DFT results

| compound | symmetry | case | expt. | functional | remark | highest-frequency Γ mode without LO–TO splitting [cm-1] |
|---|---|---|---|---|---|---|
| auricupride (AuCu₃) | - | at 8 GPa | - | DFT (PBEsol) | without LO-TO splitting | 250 |
| InAl₂P₂As | I4̄m2 | - | - | PET-OMAD-S (machine-learned potential) | without LO-TO splitting | 413 |
| CaGeO₃ | R3̄c | - | - | DFT (PBEsol) | without LO-TO splitting | 788 |
| TiNbN2 | P-6m2 | - | - | DFT (PBEsol) | without LO-TO splitting | 635 |
| Sb₂GaP₂As | I4̄m2 | - | - | PET-MAD-S 1.6 (machine-learned potential) | without LO-TO splitting | 323 |
| WTaNb2C4 | P4/mmm | - | - | MACE-MPA-0 (machine-learned potential) | without LO-TO splitting | 516 |
| vanadium selenide (VSe) | P6₃/mmc | on the lattice of NiSe | - | SevenNet-l3i5 (machine-learned potential) | without LO-TO splitting | 204 |
| rhombohedral GeTe | - | - | highest zone-centre phonon = 127 cm⁻¹ (rhombohedral ferroelectric, Raman scattering) | DFT (PBEsol) | without LO-TO splitting | 122 |
| Pb₂SSe | P3m1 | - | - | DFT (PBEsol) | without LO-TO splitting | 158 |
| intermetallic MoNiAl₂ | Fm3̄m | - | - | DFT (PBEsol) | without LO-TO splitting | 328 |
| NiAs-type PdTe | - | - | - | r2SCAN meta-GGA | without LO-TO splitting | 166 |
| ScGaPAs | R3m | - | - | DFT-LDA | without LO-TO splitting | 341 |
| Ti₂HfCN₂ | P3m1 | - | - | DFT (PBEsol) | without LO-TO splitting | 648 |
| calcium zinc oxide (CaZnO₂) | I4₁/amd | - | - | rigid-ion Morse (force field) | without LO-TO splitting | 609 |
| wurtzite HgS | - | - | HgS (cinnabar, P3121): highest zone-centre phonon = 347.6 cm⁻¹ (powder, Raman spectroscopy) | DFT-LDA | without LO-TO splitting | 295 |
| yttrium aluminum nitride (YAlN₂) | P4/nmm | - | - | MACE-MPA-0 (machine-learned potential) | without LO-TO splitting | 797 |
| L12 TiPd₃ | - | - | - | DFT-LDA | without LO-TO splitting | 226 |
| Mo₂GeSi₃ | P4mm | - | - | PET-MAD-S 1.6 (machine-learned potential) | without LO-TO splitting | 431 |
| Ti2Fe | I4/mcm | - | - | PET-OMAD-S (machine-learned potential) | without LO-TO splitting | 290 |
| β-Sn | I4₁/amd | at 4.5 GPa | Sn (beta-Sn, body-centred tetragonal, I41/amd) at ambient pressure: highest zone-centre phonon = 125.1 cm⁻¹ (300 K, Raman scattering) | GFN1-xTB (tight binding) | without LO-TO splitting | 223 |
| delafossite YCuO₂ | R3̄m | - | - | DFT (PBEsol) | without LO-TO splitting | 675 |
| Al2SbP | R-3m | - | - | DFT (PBEsol) | without LO-TO splitting | 309 |
| tantalum vanadium germanide (TaVGe) | P3m1 | - | - | DFT (PBEsol) | without LO-TO splitting | 298 |
| Cd2ZnGe | F-43m | - | - | PET-OMat-S (machine-learned potential) | without LO-TO splitting | 99 |